Simulation summary

| Crystal | Symmetry | Case | Functional | Remark | Highest-frequency Γ mode without LO–TO splitting [cm-1] | experiment |
|---|---|---|---|---|---|---|
| ordered Ta0.5Nb0.5N | P-6m2, hexagonal | - | PET-OMat-S (machine-learned potential) | without LO-TO splitting | 634 | - |
| ordered Si0.5Ge0.5 | R-3m, rhombohedral | (0001) biaxial strain, ε = +2% | SevenNet-l3i5 (machine-learned potential) | without LO-TO splitting | 440 | Si0.5Ge0.5 (diamond-type random alloy, Fd-3m): highest zone-centre phonon 490 cm⁻¹ (film, 300 K, Raman scattering) |
| O6Sn2TiZr | Amm2, orthorhombic | - | GGA-PBE | without LO-TO splitting | 692 | - |
| AgCo | P-6m2 | - | MACE-MPA-0 (machine-learned potential) | without LO-TO splitting | 189 | - |
| cooperite (platinum monosulfide) | - | (100) biaxial strain, ε = -3% | GGA-PBEsol | without LO-TO splitting | 513 | - |
| Co3IrSi8 | Cmmm, orthorhombic | - | SevenNet-0 (machine-learned potential) | without LO-TO splitting | 380 | - |
| As2In3P | P3m1, trigonal | uniaxially strained by -2% along [0001] | GGA-PBE | without LO-TO splitting | 300 | - |
| CsGeI2Br | Pmmm | +2% biaxial strain in the (001) plane | GGA-PBE | without LO-TO splitting | 124 | - |
| ordered ZrS1.25Se0.75 | Cm, monoclinic | - | MACE-MPA-0 (machine-learned potential) | without LO-TO splitting | 298 | - |
| HgNaP | P6_3mc, hexagonal | - | PET-MAD-S 1.6 (machine-learned potential) | without LO-TO splitting | 223 | - |
| CdCs2F6Mo | Fm-3m, cubic | - | GGA-PBE | without LO-TO splitting | 557 | - |
| Na4AsBr | I4/mmm | -3% biaxial strain in the (001) plane | vdW-DF-C09 | without LO-TO splitting | 249 | - |
| CoMn3 | P4/mmm, tetragonal | - | PET-OMat-S (machine-learned potential) | without LO-TO splitting | 283 | - |
| MoS8TaW2 | Pmm2, orthorhombic | - | GFN1-xTB (tight binding) | without LO-TO splitting | 432 | - |
| mercuric sulfide | P3_221, trigonal | - | PET-OMat-S (machine-learned potential) | without LO-TO splitting | 335 | highest zone-centre phonon 347.6 cm⁻¹ (cinnabar, powder, Raman spectroscopy) |
| CuAu-ordered In0.5Ga0.5Sb | P-4m2, tetragonal | - | r²SCAN | without LO-TO splitting | 199 | - |
| NaMgAlO3 | C2/c | - | MACE-MPA-0 (machine-learned potential) | without LO-TO splitting | 869 | - |
| Al2C3Nb5 | R-3m, rhombohedral | - | PET-OMAD-S (machine-learned potential) | without LO-TO splitting | 636 | - |
| B2 RuAl | Pm-3m | - | GGA-PBEsol | without LO-TO splitting | 322 | - |
| Fe9GePt2 | Cmmm, orthorhombic | - | PET-OMat-S (machine-learned potential) | without LO-TO splitting | 270 | - |
| cinnabar mercuric telluride | - | (0001) biaxial strain, ε = +0.5% | r²SCAN | without LO-TO splitting | 178 | HgTe (zinc blende, F-43m): highest zone-centre phonon 116 cm⁻¹ (film, 1.5 K, resonant Raman scattering) |
| N8Si3Zr3 | R3, rhombohedral | - | SevenNet-l3i5 (machine-learned potential) | without LO-TO splitting | 847 | - |
| Al2NP | P-4m2, tetragonal | - | RPBE | without LO-TO splitting | 505 | - |
| Y3AlO6 | R3 | - | MACE-MPA-0 (machine-learned potential) | without LO-TO splitting | 613 | - |